Computed values

indium iron oxide InFeO3 (R32, rhombohedral), [0001] axis strained by +3%, remaining dimensions unchanged
functional: DFT (PBE)
net magnetization: 0.00 Bohr magnetons per atom

Na2PbO2 (C2/c)
functional: revPBE
electron effective mass: 0.77 m₀

LiV2O4 (Fd-3m), -0.75% biaxial strain in the (001) plane
functional: CHGNet 0.3.0 (machine-learned potential)
ΔE vs. the undeformed cell: 0.023 meV per atom
mean in-plane normal stress in the tension-positive convention: -0.085 GPa

YPb3 intermetallic (Pm-3m, cubic)
functional: r2SCAN meta-GGA
GH: 9.45 GPa
Hill Young's modulus EH: 26.79 GPa
C11: 58.26 GPa
C12: 52.66 GPa
C44: 19.99 GPa
Poisson's ratio (Voigt–Reuss–Hill average): 0.418

FeCoPd2 intermetallic (F-43m, cubic), at the lattice parameters of FeCoNi2
functional: r2SCAN meta-GGA
net magnetization: 1.33 Bohr magnetons per atom

BaMn2Bi2 intermetallic (I4/mmm, tetragonal), (100) biaxial strain, ε = +2.4%
functional: DFT-LDA
largest local spin magnetic moment μ_spin: 3.727 μB
experiment: unstrained BaMn2Bi2 (ThCr2Si2-type, I4/mmm): ordered moment = 3.83 μB (single crystal, for Mn, 4 K, single-crystal neutron diffraction)

rutile MnF2 (P4_2/mnm, tetragonal), (001) biaxial strain, ε = +1.2%
functional: PW91
remark: not the ground state
average volume per atom: 13.4 Å3/atom
experiment: unstrained MnF2 (P42/mnm): volume = 13.11 Å³/atom (diffraction)

In2NAs (Pmn2_1, orthorhombic), (001)-plane biaxial strain: +3.6%, cell clamped out of plane
functional: MACE-MPA-0 (machine-learned potential)
min. optical phonon freq. at Γ (imag. as negative): 50.68 cm⁻¹

TaZn3 intermetallic (Pm-3m, cubic)
functional: rSCAN
density of states within about 0.2 eV of the Fermi energy: 0.303 states/eV per atom
⟨vF⟩: 6.109 10⁵ m/s

WSeTe (Cmc2_1, orthorhombic)
functional: rev-vdW-DF2
ρ_calc: 9.449 g/cm^3
⟨dNN⟩: 2.616 angstrom

ordered Hf0.25Ti0.75Si (Pmn2_1, orthorhombic), (001) biaxial strain, ε = -0.5%
functional: PW91
average volume per atom: 15.5 Å3/atom

RhCuAl4 intermetallic (P4/mmm, tetragonal)
functional: SevenNet-l3i5 (machine-learned potential)
min. optical phonon freq. at Γ (imag. as negative): -58.25 cm⁻¹

SnSiO4 (P2), -2% uniaxial strain along [010]
functional: HSE06@PBE
calculated Eg: 4.02 eV

SiGe (Cm)
functional: GFN1-xTB (tight binding)
GH: 39.18 GPa
Hill Young's modulus EH: 100.5 GPa

TiSiO4 (P-421m)
functional: DFT (PBE)
electron effective mass: 2.14 m₀

RuAl intermetallic (P-6m2, hexagonal)
functional: DFT (PBEsol)
min. optical phonon freq. at Γ (imag. as negative): 231.8 cm⁻¹